At the r2SCAN level, a substitutional Pb impurity at the In site (site 3 of 3) in In6AlP7 (C2, No. 5) (1 in 12) shows a theoretical largest energy gap near the Fermi level of 0.592 eV and a theoretical energy gap between occupied and unoccupied states of 0.000 eV. At the DD-r2SCANH level, HfSi2C3 (Imm2, No. 44) shows a theoretical largest energy gap near the Fermi level of 1.304 eV and a theoretical energy gap between occupied and unoccupied states of 1.304 eV. According to HSE06+D3(BJ), rhombohedral As2Te3 has a theoretical largest energy gap near the Fermi level of 0.277 eV and a theoretical energy gap between occupied and unoccupied states of 0.277 eV. Experimentally, As2Te3 (alpha, monoclinic, C2/m) has a band gap of 0.46 eV. According to r2SCAN, a substitutional In impurity at the Al site (site 1 of 3) in ordered Ga0.25Al0.75Sb (I-42m, No. 121) (1 in 12) has a theoretical largest energy gap near the Fermi level of 1.024 eV and a theoretical energy gap between occupied and unoccupied states of 1.024 eV. At the B3LYP level, Al3B3N5P (Cm) (remark: doubtful: a reported test of magnetic order or of stability may not show what is said of it) shows a theoretical largest energy gap near the Fermi level of 3.409 eV and a theoretical energy gap between occupied and unoccupied states of 3.409 eV. According to LDA, a substitutional Sr impurity at the Ba site in Ba2CdWO6 (I4/m, No. 87) (1 in 6) has a theoretical largest energy gap near the Fermi level of 3.209 eV and a theoretical energy gap between occupied and unoccupied states of 3.209 eV. According to HSE06, a neutral In-on-Al antisite (next to 4 As) in In2Al3PAs4 (I-4m2) (30-atom cell) has a theoretical largest energy gap near the Fermi level of 1.685 eV and a theoretical energy gap between occupied and unoccupied states of 1.685 eV. According to HSE06, In substituting for P (site 1 of 2) in CdP2 (Pna21) (1 in 32) has a theoretical largest energy gap near the Fermi level of 1.029 eV and a theoretical energy gap between occupied and unoccupied states of 1.029 eV. Experiment gives undoped CdP2 (P43212) a band gap of 2.06 eV (single crystal, 300 K).